Simulation summary

Hg2Zn2SSe3 in R3m by GGA-PBEsol → lowest zone-center optical phonon frequency (negative if imaginary) 18.38 1/cm
Ga4InPAs4 in R3m, No. 160, +1.5% biaxial strain in the (0001) plane, other dimensions held by HSE → calculated energy gap 0.76 eV
TaVGa2 in Amm2, -0.8% biaxial strain in the (001) plane by rev-vdW-DF2 → cell volume per atom 15.4 Å3/atom
CsVCl6 in F-43m by EV93 (remark: doubtful) → electron band mass 3.59 m0
In2MgSe3S in P1, No. 1 by r2SCAN+D3(BJ) → hole effective mass (harmonic mean over directions) 0.469 m0
InTiSc2O in P4/mmm, No. 123, on the lattice of Sc2TiAlO by HSE → calculated energy gap 0.00 eV
Y3CuZn2 in P4/mmm by MACE-MPA-0 (machine-learned potential) → formation energy per atom -0.32 eV atom⁻¹
MgCaS2 in P4/mmm, No. 123 by GGA-PBEsol → hole effective mass (harmonic mean over directions) 0.441 m0, arithmetic mean of the Voigt and Reuss shear moduli 45.72 GPa, Hill-averaged Young's modulus 112.0 GPa, energy per atom referenced to the R-3m structure 45.05 meV atom⁻¹, VRH Poisson's ratio 0.225
Ga3B4P7 in I-4m2, No. 119 by DD-r2SCANH → calculated minimum direct band gap 1.130 eV
TiZrS3Se in Pm by HSE06+D3 → calculated energy gap 0.91 eV
TaVNi6 in Cmmm by r²SCAN → cell volume per atom 11.5 Å3/atom
CuAuSr2 in Amm2, No. 38 by r²SCAN → mass density 6.272 g/cc, mean distance to the closest neighbouring atom 2.938 Å, lattice parameter along the a axis 4.543 Å, unit-cell parameter b 4.421 Å, unit cell dimension c 11.49 Å, ⟨dNN⟩ (Sr site, 7-fold coordination) 3.289 Å
Pb2CaTe3 in Immm, No. 71 by GGA-PBEsol (remark: without LO-TO splitting) → ω_max(Γ) 165 1/cm
PbB2S4 in I422, No. 97 by GGA-PBEsol → total (electronic + ionic) dielectric constant 22.5
Rh2Sb in Fm-3m, No. 225 by LAK → cell volume per atom 18.9 Å3/atom; vs measured: Rh2Sb (Pnma): volume 15.89 Å³/atom (diffraction)
In2ScLa5N2 in I4/mmm, No. 139 by TM → formation energy per atom -0.95 eV atom⁻¹
Pb5C4Ge in I-4m2 by AM05 → formation energy per atom 1.34 eV atom⁻¹
LiCsSe in P-6m2, No. 187 by HSE → calculated minimum direct band gap 3.136 eV
MoMn2O6 in P-31m by HSE → cell volume per atom 9.7 Å3/atom
Al4GaPAs4 in Imm2, No. 44, at 3 GPa by r²SCAN → calculated energy gap 1.75 eV
beta-AlAgO2, +2.4% shear strain between [001] and [010] by GGA-PBEsol (remark: doubtful) → total (electronic + ionic) dielectric constant 9.9
PbSnGe2 in Pmc21, No. 26, +0.8% biaxial strain in the (001) plane by GGA-PBEsol (remark: without LO-TO splitting) → ω_max(Γ) 216 1/cm
BiLaRbKSe4 in P2/m, No. 10 by GGA-PBEsol → cell volume per atom 31.5 Å3/atom
ordered Sc0.5Al0.5N in R-3m, No. 166 by GGA-PBEsol → Debye temperature from elastic constants 964.0 K